Simulation summary

Q: What does DFT (PBEsol) give for the tantalum titanium carbide TaTiC in R3m, rhombohedral (with the lattice vectors of ZrTiC)?
A: The D(E) averaged from about 0.2 eV below to about 0.2 eV above E_F is 0.717 states/eV per atom and the mean Fermi speed is 3.519 10⁵ m/s.

Task: estimate the DFT (PBE) result for B2 YAu in Pm-3m.
Answer: D(E) averaged from about 0.2 eV below to about 0.2 eV above E_F 0.609 states/eV per atom, mean Fermi speed 6.013 10⁵ m/s, free-carrier plasma energy averaged over all directions 5.313 eV and orientation-averaged ρλ product 12.27 10⁻¹⁶ Ω m²

Task: estimate the DFT (PBEsol) result for Ca2N in R-3m (at 1 GPa).
Answer: D(E) averaged from about 0.2 eV below to about 0.2 eV above E_F 0.305 states/eV per atom, mean Fermi speed 4.501 10⁵ m/s, free-carrier plasma energy averaged over all directions 2.696 eV, ω_p (basal plane) 3.224 eV, Drude plasma frequency for light polarized along c 1.005 eV and orientation-averaged ρλ product 30.72 10⁻¹⁶ Ω m²
Experimentally, Ca2N (R-3m) at ambient pressure has a plasma energy of 2.78 eV (Drude-Lorentz fit to reflectivity).

Q: What does DFT (r2SCAN) give for AlB2-type niobium diboride in P6/mmm, hexagonal (uniaxially strained by +0.5% along [0001])?
A: The D(E) averaged from about 0.2 eV below to about 0.2 eV above E_F is 0.330 states/eV per atom, the mean Fermi speed is 8.529 10⁵ m/s, the free-carrier plasma energy averaged over all directions is 8.678 eV, the ω_p (basal plane) is 8.605 eV, the Drude plasma frequency for light polarized along c is 8.822 eV and the orientation-averaged ρλ product is 6.005 10⁻¹⁶ Ω m².